DFT results

[PET-OMat-S (machine-learned potential)] Mo2WSi6 [C222, No. 21], +1% biaxial strain in the (010) plane: average volume per atom = 14 A^3/atom
[DFT (PBE)] MoSTe, ultrathin sheet, -1% uniaxial strain along a shortest lattice vector (remark: doubtful): electron effective mass = 0.70 m₀
[DFT (PBE)] ordered Sn0.25Ge0.75O2 [Pmmm, No. 47], +1.5% biaxial strain in the (001) plane: unit cell dimension a = 3.040 Å, unit cell dimension b = 6.557 Å, lattice parameter c = 6.485 Å, density ρ = 5.969 g/cm3, ⟨d_NN⟩ = 1.950 Å, min. Ge–1NN distance = 1.915 Å
[DFT (PBE)] BScN2 [P-4m2, No. 115] (remark: without LO-TO splitting): highest Γ-point phonon frequency = 778 cm-1
[PBE+U] Ta2FeCa3O9 [C2, No. 5]: unit cell dimension a = 9.438 Å, unit cell dimension b = 5.664 Å, lattice parameter c = 7.027 Å, lattice angle β of the conventional cell = 92.40 °
[MACE-MPA-0 (machine-learned potential)] Nb5Hf3N8 [Fmm2, No. 42] (remark: without LO-TO splitting): highest Γ-point phonon frequency = 619 cm-1
[DFT (r2SCAN)] TiZrHf2N4Br4, ultrathin sheet, +1.5% biaxial strain in its plane: ΔE vs. the undeformed cell = 5.966 meV per atom, average in-plane stress (tensile positive) = 2.742 N/m
[DFT-LDA] LaLuTa2O8 [C2], -2.4% biaxial strain in the (100) plane: electron effective mass = 1.33 m₀
[vdW-DF-cx] Mo3TaS7Te [Cm, No. 8]: N(E) within ~0.4 eV of E_F = 0.260 states/eV per atom
[DFT (r2SCAN)] HfTi3Si4 [Pm], Pm order with 40% unlike pairs: density ρ = 5.880 g/cm3, ⟨d_NN⟩ = 2.500 Å
[AM05] NiCoC2 [P4/mmm, No. 123]: net magnetization = 0.2 μB/atom
[r2SCAN0] ordered Cd0.2Hg0.8Se [R3m, No. 160]: computed energy band gap = 0.9 eV
[DFT (r2SCAN)] InPO4 [Cmmm, No. 65]: formation energy per atom = -1.7 eV atom⁻¹
[DFT (PBE)] VTi3Si3Ge [Pm, No. 6]: computed energy band gap = 0.0 eV
[PET-OMat-S+D3(BJ) (machine-learned potential)] Ta2O5 [Pmm2, No. 25], +1.6% uniaxial strain along [010]: average volume per atom = 13 A^3/atom; vs measured: unstrained Ta2O5 (Pmmm): volume = 12.73 Å³/atom (diffraction)
[PET-OMat-S (machine-learned potential)] AlGa5P6 [R3, No. 146]: average volume per atom = 21 A^3/atom
[RPBE] fluorite CaF2: average volume per atom = 15 A^3/atom; vs measured: volume = 13.59 Å³/atom (diffraction)
[LDA+SOC] SiGe [I-4m2], at 2 GPa: N(E) within ~0.2 eV of E_F = 0.362 states/eV per atom, mean magnitude of the group velocity on the Fermi surface = 13.29 10⁵ m/s
[DFT (PBEsol)] Hg2Ta2O7 [Fd-3m]: B_0 = 169 GPa
[SevenNet-l3i5 (machine-learned potential)] Sn2LaKO6 [I-42m, No. 121]: average volume per atom = 14 A^3/atom
[DFT-LDA] ordered SnS0.5Se1.5 [P-3m1, No. 164]: hole effective mass m_h* harmonically averaged over directions = 0.539 m₀
[DFT-LDA] TaSiC2 [R3m, No. 160]: N(E) within ~0.2 eV of E_F = 0.389 states/eV per atom, mean magnitude of the group velocity on the Fermi surface = 3.714 10⁵ m/s, Hill-averaged shear modulus G_H = 95.76 GPa, modulus of elasticity (Hill average) = 250.8 GPa, C11 = 409.6 GPa, C12 = 128.2 GPa
[DFT (PBE)] SnTiZr2S8 [C2/m, No. 12], +0.8% biaxial strain in the (100) plane: longest Ti bond length in the first coordination shell = 2.470 Å, strain perpendicular to the (100) plane = -0.747 %
[PBE+U] CrLiNa2O3 [P4_2/mnm, No. 136]: formation energy per atom = -1.8 eV atom⁻¹
[DFT (PBEsol)] Si4Ge3C [P-43m, No. 215], +2% biaxial strain in the (111) plane: average volume per atom = 18 A^3/atom
[DFT (PBE)] spinel In2CdO4: unit cell dimension a = 9.332 Å, density ρ = 6.638 g/cm3, ⟨d_NN⟩ = 2.219 Å, min. In–1NN distance = 2.217 Å, longest In bond length in the first coordination shell = 2.217 Å; vs measured: a = 9.115 Å (spinel), density = 6.92 g/cm³ (spinel, powder)
[DFT (PBE)] AlSc2Y3N6 [P3m1, No. 156], -3% biaxial strain in the (0001) plane (remark: doubtful): ΔE vs. the undeformed cell = 30.63 meV per atom
[rSCAN] ZrHfSnSrO6 [R3m, No. 160]: computed energy band gap = 3.7 eV
[PET-OMAD-S (machine-learned potential)] Be4TeO7 [F-43m], -1% biaxial strain in the (111) plane: average volume per atom = 9 A^3/atom; vs measured: unstrained Be4TeO7 (F-43m): volume = 9.06 Å³/atom (diffraction)
[DFT-LDA] Ta3ZrSi4 [Pmm2, No. 25]: unit cell dimension a = 3.384 Å, unit cell dimension b = 7.839 Å, lattice parameter c = 4.796 Å, density ρ = 9.741 g/cm3, ⟨d_NN⟩ = 2.629 Å
[PBE+D3(BJ)] Sn3HfS8 [C2/m, No. 12]: average volume per atom = 22 A^3/atom
[PET-OMat-S (machine-learned potential)] CdAl7 [P4/mmm]: average volume per atom = 17 A^3/atom